Simulation summary

1. Cl$_5$Cs$_2$ISn (I4mm), on the lattice of Cs2GeCl5I: HSE06 calculated VBM–CBM gap 2.82 eV
2. InPt$_2$ (P-1): HSEsol calculated VBM–CBM gap 0.00 eV
3. Co4Zn (I4/m), at 16 GPa: r²SCAN+SOC calculated VBM–CBM gap 0.00 eV
4. GaGeNaSe$_4$ (I-4): B3LYP calculated VBM–CBM gap 3.03 eV
5. BCuSSe (Cc): TASK calculated VBM–CBM gap 1.97 eV
6. CdMg$_2$O$_8$Pt$_2$Zn (Imm2), -1% uniaxial strain along [010]: vdW-DF-cx calculated VBM–CBM gap 0.93 eV
7. Ru3Al5 (P2/m): PBEsol calculated VBM–CBM gap 0.00 eV
8. Ca2ZnO3 (P21/m): HSE06 calculated VBM–CBM gap 4.67 eV
9. Nb2Se (P4/nmm): HSE06+D3(BJ) calculated VBM–CBM gap 0.00 eV
10. Ba$_2$BiCd$_6$Sb (Amm2): HSE06 calculated VBM–CBM gap 0.00 eV
11. GeO$_4$Pb (I-4m2): HSE06 calculated VBM–CBM gap 1.31 eV
12. Cd$_4$MgSeTe$_4$ (Imm2), on the lattice of MgZn4SeTe4: B3PW91 calculated VBM–CBM gap 2.49 eV
13. Al3PAsSb (P3m1): HISS calculated VBM–CBM gap 1.10 eV
14. Hf3PbO8 (P-43m): HSE06 calculated VBM–CBM gap 3.87 eV
15. Zr3AgZn2 (P4/mmm), +1.6% biaxial strain in the (001) plane, other dimensions held: rev-vdW-DF2 calculated VBM–CBM gap 0.00 eV
16. Zn3CdS4 (Amm2): HISS+SOC calculated VBM–CBM gap 3.49 eV; vs experiment: Cd0.25Zn0.75S (alloy, P63mc): band gap 3.2 eV (film, optical absorption)